Calculated properties

compound & symmetry & system & method & remark & result & experiment \\
\hline
hexagonal gallium(III) nitride & - & - & HSE06@PBE & - & calculated minimum direct band gap 2.918 eV & band gap 3.4 eV (wurtzite, optical) \\
HfZrSeS5 & Pm & sheet, 1 layer & PBE+D3(BJ) & doubtful & ionization potential 5.63 eV & - \\